formula	space group	system	experiment	method	remark	result
Ge2S3Te	Pmn21	on the lattice of Sn2S3Te	-	OFR2	-	D(E) averaged from about 0.4 eV below to about 0.4 eV above EF 0.400 states/eV per atom
rhombohedral ZnLaAg2 intermetallic	R-3m	-	-	PET-OMAD-S (machine-learned potential)	-	GH 19.05 GPa; VRH-averaged elastic modulus E 51.94 GPa; elastic stiffness constant C11 103.9 GPa; elastic stiffness constant C12 59.42 GPa; elastic stiffness constant C13 39.86 GPa; elastic stiffness constant C33 90.63 GPa
B2PSb	R3m	-	-	GGA-PBEsol	without LO-TO splitting	ω_max(Γ) 777 1/cm
orthorhombic barium calcium zinc sulfide BaCaZnS3	Cmcm	-	-	PBEsol+D3(BJ)	doubtful: it includes the strain energy of another functional's geometry	formation energy from the elements -1.83 eV/atom
rhombohedral Mg1 Se6 Te1 Zn6	R3m	-	-	r2SCAN meta-GGA	-	calculated E_gap 0.86 eV
cotunnite HfO2	Pnma	+2.4% biaxial strain in the (001) plane	unstrained HfO2 (P21/c): volume 11.53 Å³/atom (diffraction)	PET-MAD-S 1.6 (machine-learned potential)	-	cell volume per atom 10.2 Å³/atom
RbKO2	C2/c	+0.75% uniaxial strain along [001]	-	HSE06 hybrid DFT	-	min. optical phonon freq. at Γ (imag. as negative) 62.54 1/cm
monoclinic scandium indium aluminum nitride ScInAl2N4	P2/m	-	-	optB86b-vdW	doubtful	harmonic mean of the directional hole effective masses 0.568 mₑ
cubic tantalum ruthenium germanide TaRu2Ge	Fm-3m	-	-	r2SCAN meta-GGA	-	mean nearest-neighbor separation 2.670 Å; lattice parameter along the a axis 6.165 Å; average Ta-site bond length (8 nearest neighbors) 2.670 Å
ScRuNiIn	F-43m	-	-	PET-OMat-S (machine-learned potential)	without LO-TO splitting	ω_max(Γ) 229 1/cm
LiAgS	F-43m	-	-	DFT-LDA	-	calculated Eg^dir 0.246 eV
delafossite ScCuO2	R-3m	biaxial ε∥ = +1.5%, (11-20) plane	unstrained ScCuO2 (R-3m): volume 12.75 Å³/atom (diffraction)	optB88-vdW	-	cell volume per atom 13.2 Å³/atom
BaNbNO2	P4mm	on the lattice of SrNbNO2	unstrained BaNbNO2 (alloy, Pm-3m): band gap 1.7 eV	TPSSh	-	calculated E_gap 2.50 eV
zinc-blende cadmium selenide	F-43m	-	band gap 1.7 eV (zincblende, 300 K)	SCAN0	-	calculated E_gap 2.33 eV
tetragonal chromium aluminum silicide Cr6AlSi	P4/mmm	-	-	r2SCAN+rVV10	doubtful	formation energy from the elements -0.10 eV/atom
cubic YAu5 intermetallic	F-43m	-	-	GGA-PBEsol	without LO-TO splitting	ω_max(Γ) 238 1/cm
hexagonal calcium gold arsenide CaAuAs	P6_3mc	-	-	SevenNet-l3i5 (machine-learned potential)	-	elastic stiffness constant C44 16.67 GPa; Poisson's ratio from the Hill-averaged bulk and shear moduli 0.333; polycrystalline longitudinal elastic wave velocity vl 3.189 km/s; polycrystalline transverse sound velocity 1.596 km/s; Debye temperature from elastic constants 187.8 K
rhombohedral O6 Se1 Te1	R-3	-	-	GW (G0W0@HSE06)	-	calculated Eg^dir 3.350 eV
rhombohedral Ge1 Si13	R3m	-	-	PET-OMat-S (machine-learned potential)	-	bulk modulus B 85 GPa
hexagonal C3 Si2 Ti1	P6_3mc	-	-	r2SCAN meta-GGA	-	me* 0.83 mₑ
monoclinic Mg2 S1 Se1 Te1 Zn1	C2	-	-	GGA-PBEsol	-	bulk modulus B 50 GPa
trigonal C3 Ge2 Mo1	P3m1	in the unit cell of MoSi2C3	-	HSE06 hybrid DFT	-	calculated E_gap 0.00 eV
hexagonal ScHf3Zr2 intermetallic	P-62m	-	-	r2SCAN meta-GGA	-	basal-plane ρe-ph at 300 K 40.01 μΩ·cm; phonon-limited resistivity along the c axis at 300 K 45.38 μΩ·cm; dimensionless electron–phonon coupling λel-ph 0.310; electron mean free path λ (300 K) 5.304 nm
trigonal silicon carbide	P3m1	biaxial ε∥ = +1.5%, (11-20) plane	unstrained SiC (R3m): volume 10.33 Å³/atom (diffraction)	HSEsol	-	cell volume per atom 10.4 Å³/atom